La₂Rh₂Ga (Cmce)
functional: SG4
remark: doubtful: it includes the strain energy of another functional's geometry
formation energy: -0.7 eV/atom

TaNbWRu (F4̄3m)
functional: PET-MAD-S 1.6 (machine-learned potential)
remark: without LO-TO splitting
highest zone-center phonon: 195 cm-1

LiSb₃O₈ (P2₁/c)
functional: r2SCAN+D3(BJ)-ATM
calculated widest gap near the Fermi level: 2.022 eV
calculated gap between filled and empty levels: 2.022 eV

MgScPtCu (F4̄3m), V_Pt× defect, supercell size: 32 atoms
functional: r2SCAN+D3(BJ)
density of states within about 0.4 eV of the Fermi level: 0.541 states/eV per atom

WRh₃ (P6₃/mmc), Pd_Rh defect, site fraction 1/18
functional: HSE03
remark: doubtful: the average over energy may be far from the value at the Fermi level itself, and can even change the other way
density of states within about 0.4 eV of the Fermi level: 0.597 states/eV per atom

Sr₂MgSn (Fm3̄m)
functional: rev-vdW-DF2
calculated band gap: 0.0 eV

RuNi₃Al₄ (P4/mmm), Pt_Ni defect (next to 8 Al and 6 Ni), site fraction 1/12
functional: AM05
density of states within about 0.4 eV of the Fermi level: 0.434 states/eV per atom

LiCoSO₄F (P1̄), V_F× defect, supercell size: 32 atoms
functional: r2SCAN+rVV10
net spin moment of the cell: 11 μB
largest spin moment on one atom: 2.603 μB

KNaPdSe₂ (110) (Cmc2₁), 7.1 Å thick film
functional: DFT-r2SCAN
electron affinity: 3.1 eV

CdZnTe2 (C2), Ag substituting for Cd (site 2 of 3), 1 in 9
functional: DFT-HSE06
substitution energy: 1.6 eV

ordered GeS₀.₂Se₀.₆Te₀.₂ (112̄0) (R3m), 7.9 Å thick film
functional: HISS
calculated smallest direct gap: 1.596 eV

CrI3 (R-3), sheet, 1 layer
functional: CHGNet 0.3.0+D3(BJ) (machine-learned potential)
cleavage energy: 0.3 J/m2

Na₂CdSTe (P3m1), N_S defect, 25% N substitution
functional: DFT-r2SCAN
net spin moment of the cell: 1 μB
largest spin moment on one atom: 0.790 μB

PdNi₄In (F4̄3m)
functional: DFT (LDA)
density of states within about 0.4 eV of the Fermi level: 1.099 states/eV per atom

Sc₃AlO₆ (C2/m)
functional: HISS
calculated widest gap near the Fermi level: 5.852 eV
calculated gap between filled and empty levels: 5.852 eV

La₂Pt₃SnSi₄ (P4̄m2)
functional: MS-PBEl
density of states within about 0.4 eV of the Fermi level: 0.288 states/eV per atom

ordered PbS₀.₁₂₅Te₀.₈₇₅ (P1̄), V_Te× defect (site 4 of 4), 32 atoms per supercell, pure elements as reference
functional: optB86b-vdW
remark: doubtful: it includes the strain energy of another functional's geometry
formation energy: 2.4 eV

Nb₃Ge₂ (P4/mbm), Nb_Ge× defect, supercell size: 30 atoms
functional: DFT-PBEsol
density of states within about 0.4 eV of the Fermi level: 0.581 states/eV per atom

Cs₂TcF₆ (112̄0) (P3̄m1), 6.2 Å thick film
functional: DFT-r2SCAN
mean distance to the nearest neighbour: 2.147 Å
distance between the film's outermost nuclei: 5.209 Å
shortest distance between two atoms: 1.891 Å

Ba₂InO₄ (001) (I4/mmm), 13.1 Å thick film
functional: DFT (LDA)
work function: 4.1 eV

Mg₄Ag₅Bi (110) (P4/mmm), 9.5 Å thick film
functional: DFT-HSE06
density of states within about 0.2 eV of the Fermi level: 0.280 states/eV per atom

Hf₂TiC₂ (001) (C2/m), 11.7 Å thick film
functional: r2SCAN+SOC
density of states within about 0.2 eV of the Fermi level: 0.427 states/eV per atom

YZrGe (I4/mmm)
functional: WC
density of states within about 0.4 eV of the Fermi level: 1.030 states/eV per atom

Cd₆Se₅Te (Pm)
functional: DFT-r2SCAN
lattice constant a: 7.599 Å
lattice constant b: 4.393 Å
lattice constant c: 10.75 Å

BeCd4Te5 (Imm2), (100) surface, 8.9 Å film
functional: DFT-HSE06
surface energy: 0.2 J/m2

PbSn₃Se₄ (Cmmm), P_Se defect (next to 1 Pb and 5 Sn), site fraction 1/16
functional: DFT-HSE06
remark: doubtful: it includes the strain energy of another functional's geometry
substitution energy: 1.3 eV

RbNdO₂ (R3̄m)
functional: DFT-PBEsol
volume: 18 Å³/atom
experiment: volume 18.70 Å³/atom (diffraction)

Ba₇LaBi₂Se₄ (Pm), close dopant pair
functional: r2SCAN+SOC
density of states within about 0.4 eV of the Fermi level: 0.675 states/eV per atom

Sn5S6Se4 (P-3m1), neutral S vacancy (site 1 of 3), 45-atom cell, from the pure elements
functional: DFT (LDA)
formation energy: 1.5 eV

Hf₄Zr₂CN₅ (C2/m), As_N defect (site 2 of 3), site fraction 1/15
functional: DFT (LDA)
density of states within about 0.4 eV of the Fermi level: 0.286 states/eV per atom

FeNi₆ (101̄1) (R3̄), 4.1 Å thick film
functional: HISS
work function: 3.9 eV

ordered Cd₀.₄Hg₀.₆Te (100) (Imm2), 4.6 Å thick film
functional: DFT-HSE06
ionization potential: 5.6 eV